{"compound": "LaAu", "space_group": "R-3m", "method": "DFT (PBEsol)", "density of electronic states g(E) within roughly 0.2 eV on either side of the Fermi level [states/eV per atom]": 0.944, "Fermi velocity averaged over the Fermi surface [10⁵ m/s]": 4.535, "total energy with respect to the Pnma structure [meV atom⁻¹]": 153.0, "shear modulus (VRH average) [GPa]": 9.74, "Young's modulus E in the Hill approximation [GPa]": 27.84, "VRH Poisson's ratio": 0.428}
{"compound": "FeWS2Se2", "space_group": "C2/m", "system": "lattice parameters set to SnWS2Se2 values", "method": "rVV10", "remark": "doubtful", "spin polarisation in the vicinity of the Fermi level [%]": -39.16}
{"compound": "PtNi3Si2", "space_group": "P-6m2", "system": "under 1.5 GPa pressure", "method": "DFT (PBEsol)", "density of electronic states g(E) within roughly 0.2 eV on either side of the Fermi level [states/eV per atom]": 0.550}
{"compound": "ErZrBi", "space_group": "P4/nmm", "method": "MS-B86bl", "spin polarisation in the vicinity of the Fermi level [%]": -66.48, "largest atomic spin magnetic moment [μ_B]": 2.493}
{"compound": "Rb2AuI3Br2", "space_group": "P-1", "method": "BEEF-vdW", "remark": "doubtful: it includes the strain energy of another functional's geometry", "enthalpy of formation [eV atom⁻¹]": -1.06}
{"compound": "fcc Ag", "system": "biaxially strained by -1.5% in the (110) plane", "method": "SCC-DFTB (tight binding)", "average volume per atom [A^3/atom]": 19.1, "experiment": "unstrained Ag (Fm-3m): volume = 16.87 Å³/atom (diffraction)"}
{"compound": "AgBiSiSe4", "space_group": "C2", "system": "ordered I-4 structure", "method": "DFT (r2SCAN)", "average volume per atom [A^3/atom]": 27.9}
{"compound": "PbCu2TiS4", "space_group": "I222", "system": "under 3 GPa pressure", "method": "mBJ", "calculated band-gap energy [eV]": 0.21}